DFT results

HSEsol predicts that BaCdSe2 in Pnma has a formation energy from the elements of -1.5 eV atom⁻¹.
When BaMoO3 (Pm-3m) is measured, the formation enthalpy is -1228 kJ/mol (cubic perovskite, powder, 298.15 K, oxygen bomb calorimetry). DFT-r2SCAN predicts that cubic perovskite BaMoO3 has a formation energy from the elements of -2.6 eV atom⁻¹.
DFT-r2SCAN gives Ba3NiO4 in R-3c a formation energy from the elements of -2.4 eV atom⁻¹.
DFT-PBEsol gives N5Sc4Ti in I4/m a formation energy from the elements of -2.0 eV atom⁻¹.
DFT-r2SCAN gives HgLa3O2 in Immm a formation energy from the elements of -2.3 eV atom⁻¹.
DFT-r2SCAN gives N6Nb5 in P63/mcm a formation energy from the elements of -1.3 eV atom⁻¹.
r²SCAN+U gives AlMoO3 in P21/m a formation energy from the elements of -2.6 eV atom⁻¹.
DFT-r2SCAN predicts that BaO3Zn2 in Immm has a formation energy from the elements of -2.0 eV atom⁻¹.
DFT-r2SCAN gives NbPt3Ta2 in Pmma a formation energy from the elements of -0.7 eV atom⁻¹.
DFT-r2SCAN predicts that BiCaSc in I4/mmm has a formation energy from the elements of -0.8 eV atom⁻¹.
DFT-r2SCAN predicts that SZnZr3 in Cmcm has a formation energy from the elements of -0.9 eV atom⁻¹.
r²SCAN+rVV10 predicts that ordered ZnTe0.8Se0.2 in I-4 has a formation energy from the elements of -0.6 eV atom⁻¹.
DFT-HSE06 gives ordered Cd0.2Zn0.8O in I-4m2 a formation energy from the elements of -1.4 eV atom⁻¹.
DFT-r2SCAN predicts that O4Pb2Pt in Pbam has a formation energy from the elements of -1.0 eV atom⁻¹.
DFT-r2SCAN gives SrCuScTe3 in Cmcm a formation energy from the elements of -1.3 eV atom⁻¹.
r²SCAN+rVV10 predicts that Cu8Li in P-1 has a formation energy from the elements of 0.0 eV atom⁻¹.
r²SCAN+rVV10 predicts that BaGdCl5 in C2/c has a formation energy from the elements of -2.9 eV atom⁻¹.
DFT-r2SCAN gives Ca4InMg3 in R-3m a formation energy from the elements of -0.2 eV atom⁻¹.
r²SCAN+rVV10 gives CdCl3Na in Pnma a formation energy from the elements of -1.7 eV atom⁻¹.
DFT-HSE06 gives Ca3Bi2Te6 in R-3m a formation energy from the elements of -1.1 eV atom⁻¹.
DFT-PBEsol gives ScTe4Y2 in C2/m a formation energy from the elements of -1.4 eV atom⁻¹.
DFT-r2SCAN predicts that strontium copper tellurate (Sr2CuTeO6) in I4/m has a formation energy from the elements of -2.0 eV atom⁻¹.
DFT-r2SCAN predicts that MgNi4O6 in Cmcm has a formation energy from the elements of -1.4 eV atom⁻¹.
DFT-r2SCAN gives Ga2Sn2S5 in Pna21 a formation energy from the elements of -0.7 eV atom⁻¹.
DFT-r2SCAN predicts that Mo4Nb5Ti2 in I4/mmm has a formation energy from the elements of -0.1 eV atom⁻¹.
DFT-r2SCAN predicts that Ni2TiO4 in Fd-3m has a formation energy from the elements of -2.1 eV atom⁻¹.
rev-vdW-DF2 gives Ga2HgSe2 in R-3m a formation energy from the elements of -0.4 eV atom⁻¹.
r²SCAN+rVV10 gives ZrNF in P21/c a formation energy from the elements of -2.9 eV atom⁻¹.
r²SCAN+rVV10 predicts that HgLi2Pb in F-43m has a formation energy from the elements of -0.3 eV atom⁻¹.
r²SCAN+rVV10 gives SnC2O4 in C2/c a formation energy from the elements of -1.3 eV atom⁻¹.
DFT-r2SCAN predicts that Y2HgO4 in P-3m1 has a formation energy from the elements of -2.9 eV atom⁻¹.
r²SCAN+rVV10 gives Na3Se3Ti in C2/m a formation energy from the elements of -1.3 eV atom⁻¹.